compound & symmetry & theory & remark & volume per atom [Å³/atom] & observed \\
\hline
perovskite KZnF3 & Pm-3m & r2SCAN+D3 & - & 13.1 & volume = 13.29 Å³/atom (diffraction) \\
Y2Mo4O15 & P21/c & PBE+U & - & 16.7 & volume = 15.79 Å³/atom (293 K, diffraction) \\
orthorhombic Bi1 I1 O4 & Pca21, orthorhombic & HSE06+D3 & - & 14.5 & volume = 14.96 Å³/atom (296 K, diffraction) \\
tetragonal FeSe & - & r2SCAN+rVV10 & - & 21.0 & volume = 19.65 Å³/atom (293 K, diffraction) \\
Sr2CuO2Cl2 & I4/mmm & r2SCAN+D4 & - & 17.5 & volume = 17.63 Å³/atom (diffraction) \\
H3PO4 & P21/c & r2SCANh & - & 10.0 & volume = 9.77 Å³/atom (295 K, diffraction) \\
tetragonal Ir1 O2 & P42/mnm, tetragonal & vdW-DF3-opt2 & - & 10.7 & volume = 10.68 Å³/atom (diffraction) \\
orthorhombic Br1 In1 & Cmcm, orthorhombic & revPBE & it relaxed far from the starting structure & 54.9 & volume = 32.67 Å³/atom (diffraction) \\